First-principles data

| crystal | symmetry | system | method | theoretical E_gap [eV] | experimental value |
|---|---|---|---|---|---|
| TiCs2Ge3O9 | P63/m | +1.5% biaxial (0001) strain at constant perpendicular cell length | DFT (PBE) | 2.89 | - |
| GaScO3 | Pnma | - | DFT (PBEsol) | 4.38 | - |
| ordered W0.5Mo0.5Te2 | P-6m2 | - | GW (G₀W₀@PBE) | 1.06 | - |
| cubic TiSrO3 | Pm-3m | +1.5% biaxial (001) strain at constant perpendicular cell length | GW (G₀W₀@PBE) | 3.18 | unstrained TiSrO3 (cubic perovskite, Pm-3m): band gap = 3.25 eV |
| GaZnS2Cl | P2/m | at 4.5 GPa | HSE06 hybrid DFT | 1.91 | - |
| Li2Cu2NCl | Immm | +1.5% biaxial strain in the (010) plane | PBE0 | 3.42 | - |
| Sn3ZnO4 | Pmm2 | - | HSE06@PBE | 0.99 | - |
| zinc-blende CdSe | - | at 8 GPa | PBEsol+D3(BJ) | 0.98 | CdSe (sphalerite, F-43m) at ambient pressure: band gap = 1.7 eV (300 K, direct) |
| Ir3RuO8 | R-3 | +3% biaxial (11-20) strain at constant perpendicular cell length | DFT (PBE) | 0.00 | - |
| ordered W0.25Mo0.75S2 | Pmm2 | - | HSE06@PBE | 1.37 | - |
| NbPb2ScO6 | Amm2 | - | r²SCAN0 | 4.90 | NbPb2ScO6 (alloy, Pm-3m): band gap = 3.2 eV (optical absorption edge) |
| ordered NbAs0.25P0.75 | C2 | uniaxial strain ε = -2.4% along [010] | DFT (PBE) | 0.00 | - |
| GeHf3O8 | Cmmm | - | HSE06@PBE | 4.13 | - |
| TiCuKN2 | P-4m2 | - | PBE0 | 2.76 | - |
| Si8C5Ge3 | Pm | at 10 GPa | GFN1-xTB (tight binding) | 0.00 | - |
| MoTiSe4 | P-6m2 | at 6 GPa | rev-vdW-DF2 | 0.00 | - |
| WSSe | P-3m1 | - | DFT (PBEsol) | 0.67 | WSSe (P3m1): optical gap = 1.89 eV (film, 1 layer, 4 K, reflectance contrast and photoluminescence) |
| ordered Si0.5Ge0.5 | Cm | applied [001]–[010] shear of +0.75% | HSE06@PBE | 1.03 | Si0.5Ge0.5 (alloy, amorphous): optical gap = 1.45 eV (film, hydrogenated a-Si,Ge:H, about 50 at.% Ge, glow discharge, Tauc plot) |
| CdO | - | 2D slab | RPBE | 0.00 | - |
| ZnNaAs | P4/nmm | +2.25% biaxial strain parallel to (001) | HSE06@PBE | 1.08 | - |
| Ta3LaPb3O12 | R3m | +2% strain along the [0001] axis, no transverse cell relaxation | DFT (PBEsol) | 2.93 | - |
| CrSSe | P3m1 | -1.5% biaxial strain parallel to (0001) | DFT-LDA | 0.00 | - |
| orthorhombic TiNiSi | Pnma | +2% biaxial strain in the (001) plane | DFT-LDA | 0.00 | - |
| SnRbCsF6 | P3m1 | -1% biaxial strain parallel to (10-10) | PBE0@PBE | 8.63 | - |